| formula | symmetry | case | method | remark | result | measured |
|---|---|---|---|---|---|---|
| WCTe | Cmc21 | sheet, 3 layers | PBE+D3(BJ) | - | average nearest-neighbor distance ⟨dNN⟩ 2.288 Å; vertical height h between the lowest and highest atoms 20.99 Å; avg. interlayer spacing 7.435 Å | - |
| Ge7Sn | P3m1 | - | GFN1-xTB (tight binding) | - | calculated HOMO-LUMO gap 0.000 eV | - |
| Ba2RuNbO6 | P4/mmm | N substituting for O (next to 2 Nb), 16.7% N | DFT (PBE) | doubtful | density of states within about 0.4 eV of the Fermi energy 0.335 states/eV per atom; net spin magnetisation per cell 1.943 μ_B; largest on-site spin moment 1.289 μ_B | - |
| Si5Ge3Sn2 | R3m | Mn substituting for Si (site 2 of 5), 6.67% Mn | DFT (PBE) | - | lattice parameter along the a axis 4.104 Å; lattice parameter c 49.93 Å; mean distance between the dopant and its 4 nearest neighbours 2.453 Å; relative change in volume per atom 0.096 % | - |
| ordered GeAs0.5P0.5 | Cm, no. 8 | 2D form, layer number N = 1 | DFT-LDA | doubtful: it includes the strain energy of another functional's geometry | E_form 0.1 eV atom⁻¹ | - |
| ordered W0.5Mo0.5S1.75Se0.25 | Cm, no. 8 | neutral missing W atom (v_W) (next to 4 S and 2 Se), 24-site supercell, all Δμ = 0 relative to the elemental phases | rev-vdW-DF2 | doubtful: it includes the strain energy of another functional's geometry | formation energy 5.4 eV | - |
| ordered AlP0.25As0.25Sb0.5 | Cm, no. 8 | (010) surface plane, film 8.3 angstroms in thickness | DFT (PBEsol) | - | calculated Eg (direct) 1.096 eV | - |
| ordered Sc0.6In0.2Al0.2N | Imm2, no. 44 | - | DFT (PBEsol) | - | E_form -1.4 eV atom⁻¹ | - |
| Fe3CoB2 | Fmm2, no. 42 | neutral missing B atom (v_B), biaxially strained by +1.6% in the (010) plane (tetragonal {110}), cell of 24 atoms, relative to the elemental phases | DFT-LDA | - | formation energy 1.9 eV | - |
| Fe2CoNi | P4/mmm, no. 123 | (110) surface plane, film 7.2 angstroms in thickness | DFT (PBE) | - | work function Φ 4.6 eV | - |
| MgCdHgTe3 | C222 | - | r2SCAN meta-GGA | - | mass density 5.723 g cm⁻³; average nearest-neighbor distance ⟨dNN⟩ 2.818 Å; lattice parameter along the a axis 6.546 Å; lattice constant b 19.52 Å; lattice parameter c 6.541 Å; Hg–neighbour distance averaged over the 4 closest atoms 2.850 Å | - |
| PbFBr | P4/nmm | sheet, 2 layers | vdW-DF | - | conduction band minimum below the vacuum level 4.6 eV | - |
| MoAl12 | Im-3, no. 204 | (001) surface plane, film 7.5 angstroms in thickness | DFT-LDA | - | work function Φ 4.0 eV | - |
| zinc-blende zirconium carbide | F-43m, no. 216 | neutral Zr self-interstitial (Zr_i), supercell of 32 atoms, under carbon-rich conditions | DFT (PBEsol) | doubtful: it includes the strain energy of another functional's geometry | formation energy 3.4 eV | - |
| RuGe2 | - | thin (111)-oriented layer, ~14 Å thick | DFT (PBEsol) | - | density of states within about 0.2 eV of the Fermi energy 0.648 states/eV per atom | - |
| argutite (germanium dioxide) | - | (100) surface plane, film 6.7 angstroms in thickness | HSE06 hybrid DFT | - | conduction band minimum below the vacuum level 6.0 eV | - |
| In3GaSe3S | - | Pb substituting for In (next to 1 In, 1 S and 2 Se) in a sheet, 16.7% Pb | vdW-DF-cx | - | work function Φ 4.8 eV | - |
| Mg3H4O5 | P-3m1 | neutral H vacancy (site 2 of 2), 48-atom cell, from the pure elements | PBE+D3(BJ) | - | formation energy 2.9 eV | - |
| CrSBr (chromium sulfide bromide) | Pmmn, no. 59 | - | LDA+U | - | net magnetization 1.0 μ_B/atom | saturation moment per atom 0.9167 μB (orthorhombic layered van der Waals, single crystal, in a saturating field, magnetization) |
| BaSi (barium monosilicide) | Cmcm, no. 63 | - | DFT-LDA | doubtful | average vF 3.209 10⁵ m/s | - |
| KTiS2 | R-3m, no. 166 | (11-20) surface plane, film 5.5 angstroms in thickness | SevenNet-l3i5 (machine-learned potential) | - | surface energy 0.3 J m-2 | - |
| ordered NbAs0.5P0.5 | Pmm2, no. 25 | (100) surface plane, film 8.4 angstroms in thickness | DFT (PBEsol) | - | calculated bandgap energy 0.0 eV | - |
| Y4S5O | P2_12_12, no. 18 | - | MACE-MPA-0 (machine-learned potential) | - | atomic volume 23 A^3/atom | - |
| Ti2CSn MAX phase | P63/mmc | neutral Ti-on-Sn antisite, 32-atom cell, from the pure elements | DFT-LDA | doubtful: it includes the strain energy of another functional's geometry | formation energy 1.5 eV | - |